Simulation summary

With SCAN0, we obtain for CsInBiH (P3m1) a volume of 32.8 Å³ per atom.
Calculations on Sb2Se2Te (R3m, no. 160) (-1.2% uniaxial strain along [1-100]) with HSE06+D3(BJ) yield a volume of 26.7 Å³ per atom. When unstrained Sb2Se2Te (R3m) is measured, the volume is 28.79 Å³/atom (diffraction).
With HSE06, we obtain for As4CuZr2 (P-4m2, no. 115) a volume of 18.4 Å³ per atom.
Calculations on B2HfZr2 (C2/m, no. 12) with optB88-vdW yield a volume of 17.0 Å³ per atom.
With r2SCAN, we obtain for O2RbSc (P63/mmc, no. 194) (at 6 GPa) a volume of 13.9 Å³ per atom. When O2RbSc (P63/mmc) at ambient pressure is measured, the volume is 14.63 Å³/atom (diffraction).
With AM05, we obtain for Cu2SnY (Fm-3m, no. 225) a volume of 17.4 Å³ per atom.
Calculations on CuGa3Sc2 (P3m1, no. 156) with r²SCAN+rVV10 yield a volume of 17.0 Å³ per atom.
With SevenNet-l3i5 (machine-learned potential), we obtain for B2CaCo3 (P6/mmm, no. 191) a volume of 10.9 Å³ per atom.
With PET-OMat-S (machine-learned potential), we obtain for ordered W0.5Mo0.5C (Amm2, no. 38) a volume of 10.5 Å³ per atom.
Calculations on AgLuSSe (R-3m, no. 166) with r²SCAN+SOC yield a volume of 22.4 Å³ per atom.
Calculations on B4CaMo (P6/mmm, no. 191) with r²SCAN+rVV10 yield a volume of 10.0 Å³ per atom.
Calculations on CoMg3Ni2Pt6 (C2/m, no. 12) with PBEsol yield a volume of 13.9 Å³ per atom.
With LDA, we obtain for AuZnZr2 (I4/mmm, no. 139) a volume of 17.7 Å³ per atom.
Calculations on Hg2MgO6Zn3 (P3m1, no. 156) with MACE-MPA-0+D3(BJ) (machine-learned potential) yield a volume of 13.7 Å³ per atom.
Calculations on O2Pt3S2Te2 (Cm, no. 8) with HSE06 (remark: doubtful: it relaxed to a cell whose proportions differ from the given one's by over 8%) yield a volume of 18.5 Å³ per atom.
Calculations on ordered ZnSn0.5Ge0.5P2 (I-4, no. 82) with LDA yield a volume of 20.6 Å³ per atom.
With rVV10, we obtain for AgI (P-3m1) a volume of 32.8 Å³ per atom. Experiment gives AgI (P6mm) a volume of 34.45 Å³/atom (diffraction).
Calculations on Ru (-2% uniaxial strain along [1-100]) with PBEsol yield a volume of 13.2 Å³ per atom. When unstrained Ru (P63/mmc) is measured, the volume is 13.55 Å³/atom (diffraction).
With HSE06, we obtain for Co2PbSn3 (Fmm2, no. 42) a volume of 18.3 Å³ per atom.
Calculations on RhTeY (F-43m, no. 216) (-1.6% biaxial strain in the (111) plane) with TM yield a volume of 22.1 Å³ per atom.
With r²SCAN+D3(BJ)-ATM, we obtain for Li2NbO6P (R-3, no. 148) a volume of 8.8 Å³ per atom.
Calculations on LaSi6Y2 (R-3m, no. 166) with r²SCAN-L yield a volume of 19.9 Å³ per atom.
With BEEF-vdW, we obtain for MnSc2S2Se2 (P1) a volume of 28.0 Å³ per atom.
With HSE06, we obtain for L12 CoPt3 (-1.5% biaxial strain in the (001) plane) a volume of 14.5 Å³ per atom. Experiment gives unstrained CoPt3 (Pm-3m) a volume of 14.06 Å³/atom (diffraction).